First-principles data

## Ca₃BiBrCl₂ (P4/mmm, #123)
DFT-r2SCAN results
volume per atom: 31.7 Å³ per atom

## SrCuSeF (P4/nmm), -1% uniaxial strain along [110]
PET-OMAD-S (machine-learned potential) results
volume per atom: 17.5 Å³ per atom
experimental value: unstrained SrCuSeF (P4/nmm): volume = 18.25 Å³/atom (diffraction)

## MoAgNi₂ (I-4m2, #119)
BEEF-vdW results
volume per atom: 13.8 Å³ per atom

## rutile RuO₂
DFT-r2SCAN results
volume per atom: 10.4 Å³ per atom
experimental value: volume = 10.46 Å³/atom (diffraction)

## CsK₂Nb₃O₉ (P3m1, #156)
DFT-PBEsol results
volume per atom: 13.4 Å³ per atom

## HgCd2SSe2 (P3m1)
DFT-r2SCAN results
volume per atom: 22.4 Å³ per atom

## TlGeSbI6 (P312)
DFT-PBEsol results
volume per atom: 41.3 Å³ per atom

## Pt2Pd2Mg (Immm)
DFT-HSE06 results
volume per atom: 15.2 Å³ per atom

## SiGe9 (I-4m2), +0.8% uniaxial strain along [110]
DFT-PBEsol results
volume per atom: 22.6 Å³ per atom

## ZnHgSn₂P₃Sb (P1, #1)
DFT-PBEsol results
volume per atom: 25.6 Å³ per atom

## NaOsF₆ (R-3m, #166)
DFT-HSE06 results
volume per atom: 14.4 Å³ per atom

## Sr4P2BrI (R-3m)
DFT-r2SCAN results
volume per atom: 33.4 Å³ per atom

## In₃Ga₂P₄As (Imm2, #44), (001)-plane biaxial strain: -1%
r2SCAN-L results
volume per atom: 23.8 Å³ per atom

## Al₂Ga₂PAs₃ (Pmm2, #25)
MS-B86bl results
volume per atom: 22.6 Å³ per atom

## HfTaNb₇ (Cm, #8)
DFT-r2SCAN results
volume per atom: 18.4 Å³ per atom

## Ca₆MgCd₃In₂ (I4mm, #107)
DFT-PBEsol results
volume per atom: 27.4 Å³ per atom

## Sr2LuSbO6 (C2/m)
DFT-PBEsol results
volume per atom: 13.6 Å³ per atom

## Pb3As4 (P-43m)
PET-OMat-S (machine-learned potential) results
volume per atom: 31.0 Å³ per atom

## Li₃BrICl (Cc, #9), (100)-plane biaxial strain: +0.75%
PET-OMAD-S (machine-learned potential) results
volume per atom: 25.3 Å³ per atom

## InAl₄P₃As₂ (Imm2, #44), (001)-plane biaxial strain: -2.4%
DFT-PBEsol results
volume per atom: 21.8 Å³ per atom

## MgZn2Se3 (I-4m2), -1% biaxial strain in the (001) plane
PET-OMat-S (machine-learned potential) results
volume per atom: 24.5 Å³ per atom

## VPd₃ (Pm-3m, #221), (111)-plane biaxial strain: +0.8%
DFT-HSE06 results
remark: not the ground state
volume per atom: 15.1 Å³ per atom
experimental value: unstrained VPd3 (I4/mmm): volume = 14.34 Å³/atom (diffraction)

## CaF₂ (P-62m, #189)
PET-OMAD-S (machine-learned potential) results
volume per atom: 12.0 Å³ per atom
experimental value: CaF2 (Fm-3m): volume = 13.50 Å³/atom (100 K, diffraction)

## AuTeH (P-1, #2)
r2SCAN+D3(BJ) results
volume per atom: 24.0 Å³ per atom

## chalcopyrite CuGaTe₂ (I-42d, #122), +1.5% strain applied along the [110] axis
DFT-HSE06 results
volume per atom: 27.8 Å³ per atom

## Ga2AlP3 (I-4m2), at 1.5 GPa
GFN1-xTB (tight binding) results
volume per atom: 21.7 Å³ per atom

## Ni₃Sn (I4/mmm, #139), (110)-plane biaxial strain: -1%
DFT-PBEsol results
volume per atom: 12.3 Å³ per atom
experimental value: unstrained Ni3Sn (Fm-3m): volume = 13.37 Å³/atom (diffraction)

## W₃Mo₅ (Fmmm, #69)
r2SCAN+SOC results
volume per atom: 15.8 Å³ per atom

## HfSc3Co2 (Fmm2)
SevenNet-0 (machine-learned potential) results
volume per atom: 18.5 Å³ per atom

## InAlNSb (R3m, #160)
HISS results
volume per atom: 19.6 Å³ per atom

## Ti₂TaC₂ (C2/c, #15)
OFR2 results
volume per atom: 12.4 Å³ per atom

## Ti3MoCN3 (Pmm2)
DFT-r2SCAN results
volume per atom: 9.8 Å³ per atom